{"formula": "CaScBi", "sg": "I4/mmm", "xc": "hybrid DFT (HSE06)", "calculated bandgap energy [eV]": 0.0}
{"formula": "AgSe3", "sg": "I4/mmm", "xc": "DFT (r2SCAN)", "resistivity × MFP, worst axis [×10⁻¹⁶ Ω m²]": 53.2}
{"formula": "In2F3", "sg": "P-1", "xc": "DFT (r2SCAN)", "energy above the ground-state hull [meV/atom]": 25, "E_coh [eV atom⁻¹]": 3.71, "mass per unit volume [g/cm³]": 5.20}
{"formula": "Na3Y2ScS6", "sg": "C2/m", "xc": "DFT (r2SCAN)", "average Na Bader charge [e]": 0.87, "average Y Bader charge [e]": 2.03, "average Sc Bader charge [e]": 1.90, "average S Bader charge [e]": -1.43}
{"formula": "MgInCl3", "sg": "Pnma", "xc": "r2SCAN+rVV10", "magnitude of e²qQ/h at the In site [MHz]": 52.3, "highest-frequency In NQR line [MHz]": 8.38}
{"formula": "Sn5AsTe4", "sg": "I4/mmm", "xc": "r2SCAN+rVV10", "density of states at the Fermi energy [per eV per atom]": 0.37}
{"formula": "RbCrP2Se5S2", "sg": "C2", "xc": "r2SCAN+rVV10", "C11 [GPa]": 66.3, "C12 [GPa]": 14.9, "C13 [GPa]": 12.0, "C22 [GPa]": 49.2, "C23 [GPa]": 8.0, "C33 [GPa]": 28.6}
{"formula": "NaSr2PuTe4", "sg": "P2/m", "xc": "r2SCAN+rVV10 shifted to the HSE06 gap", "long-wavelength index of refraction": 2.45, "electronic part of the relative permittivity (εel)": 6.00, "refractive index at 589 nm": 2.69, "birefringence in the long-wavelength limit": 0.109, "Δn(589 nm)": 0.216, "direct optical absorption onset E_onset at 1 μm⁻¹ [eV]": 1.82}
{"formula": "Cs3Sc3NpSe8", "sg": "R-3m", "xc": "hybrid DFT (HSE06)", "calculated minimum direct energy gap [eV]": 2.33}
{"formula": "KB5O7(OH)2", "sg": "P21/c", "xc": "DFT (r2SCAN)", "volume per atom [Å^3/atom]": 11, "experimental value": "volume 10.90 Å³/atom (100 K, diffraction)"}
{"formula": "Cu3Co3S8", "sg": "R-3m", "xc": "DFT (r2SCAN)", "interband ε2 averaged over 800–2500 nm": 18}
{"formula": "YSc3Al8", "sg": "R3m", "xc": "DFT (r2SCAN)", "interband part of Im ε(ω) at a photon energy of 0.5 eV": 51, "interband part of Im ε(ω) at a photon energy of 0.75 eV": 23, "interband part of Im ε(ω) at a photon energy of 1 eV": 22, "interband part of Im ε(ω) at a photon energy of 1.25 eV": 27, "interband part of Im ε(ω) at a photon energy of 1.5 eV": 33, "interband part of Im ε(ω) at a photon energy of 2 eV": 39}